{"formula": "As3 Mg2 V1", "sg": "Cmc21", "xc": "PBEsol", "remark": "doubtful: the gap is so narrow that the bands may be crossed or inverted", "calculated E_gap [eV]": 0.04}
{"formula": "CrMoPd8", "sg": "P4/m", "xc": "WC", "remark": "not the ground state", "calculated E_gap [eV]": 0.00}
{"formula": "tricopper silicide", "sg": "Pm-3m", "xc": "WC", "calculated E_gap [eV]": 0.00}
{"formula": "Mg3ZnO4", "sg": "P4/nmm", "case": "-0.75% biaxial strain in the (001) plane", "xc": "HSE06", "calculated E_gap [eV]": 4.46}
{"formula": "Sc2InGaO6", "sg": "P-3m1", "xc": "GW (G0W0 from PBEsol)", "calculated E_gap [eV]": 3.57}
{"formula": "LT-TiPtGe", "case": "+1.5% axial strain along [110] at fixed cross-section", "xc": "r2SCAN", "calculated E_gap [eV]": 1.03}
{"formula": "O5 S1 Sc2 Sr3", "sg": "P4/mmm", "xc": "r2SCAN", "calculated E_gap [eV]": 4.04}
{"formula": "Na2 Pd1 S2", "sg": "Immm", "xc": "CAM-B3LYP", "calculated E_gap [eV]": 4.38}
{"formula": "HfTa3Nb2C6", "sg": "P3m1", "xc": "vdW-DF3-opt2", "calculated E_gap [eV]": 0.00}
{"formula": "BaNiO3", "sg": "P63mc", "case": "+1% biaxial strain in the (0001) plane", "xc": "HSE06", "calculated E_gap [eV]": 3.17}
{"formula": "lanthanum vanadate", "sg": "C2/c", "case": "in the unit cell of LaNbO4", "xc": "HSE06", "calculated E_gap [eV]": 4.52, "expt.": "unstrained LaVO4 (monoclinic monazite, P21/c): band gap 3.5 eV (powder)"}
{"formula": "ZrPt2In", "sg": "Pmmm", "xc": "HISS", "calculated E_gap [eV]": 0.00}
{"formula": "TaVAl2", "sg": "P4/mmm", "xc": "HSE06", "calculated E_gap [eV]": 0.00}
{"formula": "Ga1 In1 P1 Sb1", "sg": "P3m1", "xc": "PBEsol+D3", "calculated E_gap [eV]": 0.00}
{"formula": "As2 Be2 Ge1 P2 Sn1", "sg": "C2", "xc": "TPSS", "calculated E_gap [eV]": 0.77}
{"formula": "Bi1 La1 Li2 Te4", "sg": "P2/m", "xc": "r2SCAN+D3(BJ)+SOC", "calculated E_gap [eV]": 0.98}